PBE run on CoRuAl2 (P4/mmm), 2 + 2 superlattice finished: density of states within about 0.4 eV of the Fermi level = 0.579 states/eV per atom
PBEsol run on cubic Cs3KCl4 (Pm-3m) finished: bulk modulus = 15 GPa
PET-OMAD-S (machine-learned potential) run on CaYGeH (P-6m2) finished: shear modulus (Hill average) = 22.74 GPa, Young's modulus (Hill average) = 59.99 GPa, Poisson's ratio (Hill average) = 0.319
SCC-DFTB (tight binding) run on hexagonal diamond Si finished: energy relative to the diamond structure = 9.98 meV/atom
PBE run on marcasite RuP2 finished: computed smallest direct gap = 0.929 eV
AM05 run on rutile SnO2 (P4_2/mnm), (001) biaxial strain, ε = +0.75% finished: volume = 12.7 Å³/atom; vs experimental value: unstrained SnO2 (P42/mnm): volume 11.97 Å³/atom (diffraction)
PET-OMAD-S (machine-learned potential) run on hexagonal MoP (P-6m2) finished: bulk modulus = 218 GPa; vs experimental value: bulk modulus 213 GPa (WC-type hexagonal, powder, 300 K, high-pressure synchrotron XRD)
LDA+SOC run on Nowotny–Juza LiMgAs, at a pressure of 20 GPa finished: computed band gap = 0.84 eV
PBEsol run on hexagonal Sc2Si (P6_3/mmc) finished: lowest optical phonon at the zone centre (negative if imaginary) = 146.5 cm⁻¹
PET-OMAD-S (machine-learned potential) run on tetragonal In2PSb (P-4m2) (remark: without LO-TO splitting) finished: top optical phonon = 281 cm-1
PBEsol run on NaCl finished: lattice constant a = 5.594 Å, density = 2.217 g/cm³, mean distance to the nearest neighbour = 2.797 Å, mean distance from Na to its 6 nearest neighbours = 2.797 Å; vs experimental value: a = 5.63 Å (X-ray diffraction), density 2.16 g/cm³ (halite, 298 K)
PBE run on ZnSe, (001) biaxial strain, ε = -2% finished: energy relative to the unstrained cell = 4.513 meV/atom, mean in-plane stress, positive in tension = -1.562 GPa